| compound | space group | measured | method | mean atomic volume [Å³/atom] |
|---|---|---|---|---|
| monoclinic AuTeI | P21/c, monoclinic | volume = 32.36 Å³/atom (diffraction) | PBE+D3(BJ) | 32 |